Q: What does r²SCAN+U give for triclinic Mg₂SnVO₆ [P1, triclinic] (remark: the magnetic order is undecided)?
A: The largest atom-resolved magnetic moment is 0.77 Bohr magnetons, the magnetization is 0.11 T and the energy gain of the FM state over the most stable alternative spin configuration is 0.0 meV per magnetic atom.

Task: estimate the r²SCAN+U result for FeO2 [Pbca] (remark: the magnetic order is undecided).
Answer: largest atom-resolved magnetic moment 3.38 Bohr magnetons, magnetization 0.00 T and unsigned degree of spin polarisation at EF 0.0 %

Task: estimate the HSE result for gadolinium titanate pyrochlore.
Answer: largest atom-resolved magnetic moment 6.83 Bohr magnetons, magnetization 0.00 T and energy gain of the FM state over the most stable alternative spin configuration -2 meV per magnetic atom
Measurements on it find an ordered moment of 7 μB (pyrochlore, polycrystal, for Gd, 0.8 K, on the ordered three quarters of Gd spins, intermediate phase, 160Gd-enriched, polarised neutron diffraction).

Q: What does r²SCAN give for NaCrTiO4 [P21/m]?
A: The largest atom-resolved magnetic moment is 2.36 Bohr magnetons, the magnetization is 0.00 T and the energy gain of the FM state over the most stable alternative spin configuration is -14.4 meV per magnetic atom.

Task: estimate the GGA-PBE result for triclinic CdCr₂O₅ [P1̄, triclinic].
Answer: largest atom-resolved magnetic moment 2.06 Bohr magnetons, magnetization 0.49 T, unsigned degree of spin polarisation at EF 100 % and energy gain of the FM state over the most stable alternative spin configuration 8 meV per magnetic atom

Task: estimate the r²SCAN result for trigonal Li₂EuN₂ [P3̄m1, trigonal].
Answer: largest atom-resolved magnetic moment 6.03 Bohr magnetons, magnetization 0.99 T, unsigned degree of spin polarisation at EF 100 % and energy gain of the FM state over the most stable alternative spin configuration 13 meV per magnetic atom

Task: estimate the r²SCAN+rVV10 result for hexagonal Ba₃CrS₅ [P6₃/mcm, hexagonal].
Answer: largest atom-resolved magnetic moment 2.71 Bohr magnetons, magnetization 0.01 T, unsigned degree of spin polarisation at EF 3 % and energy gain of the FM state over the most stable alternative spin configuration -56 meV per magnetic atom
Experiment gives Ba3CrS5 (hexagonal, dimerized face-sharing CrS6 chains, P-62c) an ordered moment of 1.03 μB (for Cr, 4 K, neutron powder diffraction).

Task: estimate the r²SCAN result for triclinic Fe₅Sc₃O₁₂ [P1, triclinic].
Answer: largest atom-resolved magnetic moment 3.88 Bohr magnetons, magnetization 0.82 T and energy gain of the FM state over the most stable alternative spin configuration -157 meV per magnetic atom

Task: estimate the r²SCAN+U result for triclinic CrWO₄F₂ [P1, triclinic].
Answer: largest atom-resolved magnetic moment 1.70 Bohr magnetons, magnetization 0.24 T, unsigned degree of spin polarisation at EF 100 % and energy gain of the FM state over the most stable alternative spin configuration 4.2 meV per magnetic atom

Q: What does r²SCAN give for hexagonal GdAgIn [P6̄2m, hexagonal]?
A: The largest atom-resolved magnetic moment is 7.16 Bohr magnetons, the magnetization is 1.22 T, the unsigned degree of spin polarisation at EF is 6 % and the energy gain of the FM state over the most stable alternative spin configuration is 2 meV per magnetic atom.

Q: What does r²SCAN give for orthorhombic K₂Mn₃P₃ [Imm2, orthorhombic] (remark: the magnetic order is undecided)?
A: The largest atom-resolved magnetic moment is 3.91 Bohr magnetons, the magnetization is 0.26 T, the unsigned degree of spin polarisation at EF is 90 % and the energy gain of the FM state over the most stable alternative spin configuration is -330 meV per magnetic atom.

Q: What does GGA-PBE give for LiMn3Fe3P4 [P-6m2]?
A: The largest atom-resolved magnetic moment is 2.04 Bohr magnetons, the magnetization is 0.75 T, the unsigned degree of spin polarisation at EF is 9 % and the energy gain of the FM state over the most stable alternative spin configuration is 4 meV per magnetic atom.